{"compound": "Ba2SrPbO", "space_group": "P4/mmm", "method": "PBE", "V/N [Å^3/atom]": 32}
{"compound": "ZrHf7Si8", "space_group": "Pmmm", "method": "PBEsol", "V/N [Å^3/atom]": 17}
{"compound": "rock salt silver monobromide", "method": "PBEsol", "V/N [Å^3/atom]": 23, "expt.": "volume 24.07 Å³/atom (diffraction)"}
{"compound": "cubic titanium(IV) oxide", "space_group": "Fm-3m", "method": "vdW-DF-cx", "V/N [Å^3/atom]": 9, "expt.": "TiO2 (P42/mnm): volume 10.38 Å³/atom (diffraction)"}
{"compound": "α-quartz-type carbon dioxide", "system": "under 9 GPa pressure", "method": "LDA", "V/N [Å^3/atom]": 7, "expt.": "CO2 (Pa-3) at ambient pressure: volume 14.82 Å³/atom (150 K, diffraction)"}
{"compound": "vacancy-ordered double perovskite potassium hexabromostannate(IV)", "space_group": "Fm-3m", "system": "-0.5% biaxial strain parallel to (110)", "method": "RPBE", "V/N [Å^3/atom]": 37}
{"compound": "BeCo₂O₄", "space_group": "Fd-3m", "method": "PBE+U", "V/N [Å^3/atom]": 8}
{"compound": "CaCuO₂", "space_group": "Cmcm", "method": "LDA", "V/N [Å^3/atom]": 12}
{"compound": "SnOS", "space_group": "P2₁3", "method": "PET-OMat-S (machine-learned potential)", "V/N [Å^3/atom]": 16}
{"compound": "ZrWTe₈", "space_group": "P422", "method": "PBEsol", "V/N [Å^3/atom]": 29}
{"compound": "B20 cobalt monogermanide", "system": "under 5 GPa pressure", "method": "PBE", "V/N [Å^3/atom]": 12}
{"compound": "Pb₂NbTiO₆", "space_group": "P4/mmm", "system": "under uniaxial strain of +2% in the [110] direction", "method": "MACE-MPA-0 (machine-learned potential)", "V/N [Å^3/atom]": 13}